Computed values

| formula | symmetry | system | theory | remark | result | lab value |
|---|---|---|---|---|---|---|
| triclinic C<sub>5</sub>H<sub>7</sub>ON<sub>3</sub>S·3H<sub>2</sub>O | P-1, triclinic | aluminum at the carbon position | r²SCAN+rVV10, against HSE06's band edges | - | defect's donor level, below the conduction-band bottom 3.65 eV; defect's acceptor level, above the valence-band top 2.05 eV; defect's deepest level, from the nearer band edge 2.05 eV; peak of the defect's emission 1.46 eV; defect's classical barrier to capture 0.76 eV | - |
| alpha-dicesium molybdate | - | - | r²SCAN+rVV10 | - | shear modulus 11 GPa; Young's modulus 29 GPa | - |
| cubic Ni<sub>3</sub>Ga<sub>7</sub> | Im-3m, cubic | compare: structure | RPBE | - | volume in RPBE 15.71 Å³ per atom; formation energy in RPBE -0.307 eV per atom | - |
| tetragonal Hf<sub>2</sub>Ga | I4/mcm, tetragonal | - | r²SCAN+rVV10 | - | volume 19.4 Å³/atom | volume = 19.74 Å³/atom (diffraction) |
| monoclinic RbAg<sub>3</sub>Te<sub>2</sub> | C2/m, monoclinic | - | DD-RSH-CAM with spin-orbit coupling | - | calculated excess of the least direct gap over the band gap by DD-RSH-CAM 0.01 eV | - |
| tetragonal ordered Hg<sub>0.2</sub>Cd<sub>0.8</sub>O | I4/m, tetragonal | - | HSE06 hybrid DFT | - | calculated band gap 0.00 eV | - |
| rhombohedral Bi2Te3 | R-3m | no spin | r²SCAN+D4 | - | calculated band gap 0.76 eV | Bi2Te3 (R-3m): band gap = 0.21 eV |
| Sc6CoBi2 | P-62m | (10-10) surface | r2SCAN meta-GGA | on (10−10), with the saddle 0.40 eV below the gas | barrier to splitting gaseous NH3 in r2SCAN 0.00 eV | - |